DFT results

We ran PBE on FeCoNi2 [F-43m] (at 9 GPa) and found that its net magnetization is 1.37 μB/atom.
When Sn2SiGe3 [P3m1, #156] (-1% biaxial strain in the (0001) plane) is calculated with PET-MAD-S 1.6 (machine-learned potential), the mean atomic volume is 25.9 Å3/atom.
We ran WC on Al2PAs [R3m, #160] (+1.2% biaxial strain in the (0001) plane) and found that its mean atomic volume is 22.1 Å3/atom.
We ran PET-OMat-S (machine-learned potential) on GeSi2Sb4 [P2_1/m, #11] and found that its mean atomic volume is 33.2 Å3/atom.
When RuCu9Al2 [P-3m1, #164] (at 2.5 GPa) is calculated with LDA, the density of states N(E) averaged over approximately EF ± 0.4 eV is 0.468 states/eV per atom.
We ran PBE0@PBE on KLaZr2O6 [P4/mmm] and found that its calculated energy band gap is 5.61 eV.
When Ca2SbPO6 [Fm-3m, #225] (at 12 GPa) is calculated with MACE-MPA-0 (machine-learned potential), the frequency of the lowest Γ-point optical mode (negative values denote imaginary frequencies) is -239.1 cm⁻¹.
When Ca2FeH6 [Fm-3m] is calculated with MACE-MPA-0 (machine-learned potential), the bulk modulus is 70 GPa.
We ran LDA on rocksalt carborundum [Fm-3m, #225] and found that its density of states N(E) averaged over approximately EF ± 0.2 eV is 0.165 states/eV per atom and its Fermi-surface average of vF is 4.996 10⁵ m/s.
When Li2AgSn [Fm-3m, #225] is calculated with r²SCAN, the density of states N(E) averaged over approximately EF ± 0.2 eV is 0.279 states/eV per atom, the Fermi-surface average of vF is 10.94 10⁵ m/s, the arithmetic mean of the Voigt and Reuss shear moduli is 17.56 GPa, the Hill-averaged Young's modulus is 46.43 GPa, the elastic stiffness constant C11 is 47.64 GPa and the elastic stiffness constant C12 is 41.48 GPa.
We ran GW (G₀W₀@PBEsol) on GaAlN2 [P3m1, #156] (-3% biaxial strain in the (0001) plane) and found that its calculated lowest direct bandgap is 3.796 eV.
We ran r²SCAN on In2O (diindium monoxide) [Pn-3m, #224] and found that its mean atomic volume is 21.1 Å3/atom.
We ran SevenNet-l3i5 (machine-learned potential) on Mg2CdPAs [P3m1, #156] and found that its frequency of the lowest Γ-point optical mode (negative values denote imaginary frequencies) is 85.13 cm⁻¹.
We ran PBE+D3(BJ) on SnGeS2Te2 [Pm, #6] (at 3 GPa) and found that its crystal density is 6.223 g/cm^3, its longest S bond length in the first coordination shell is 2.579 Å and its relative volume change is -9.304 %.
We ran r²SCAN on NaBiS2 [R-3m] (+3% uniaxial strain along [11-20]) and found that its calculated lowest direct bandgap is 1.846 eV. When NaBiS2 (alloy, Fm-3m) is measured, the band gap is 1.4 eV (nanostructure, optical absorption).
We ran r²SCAN on ZnCr2O4 (zinc chromite) [I4_1/amd, #141] and found that its max. atomic spin moment ms is 2.860 Bohr magnetons.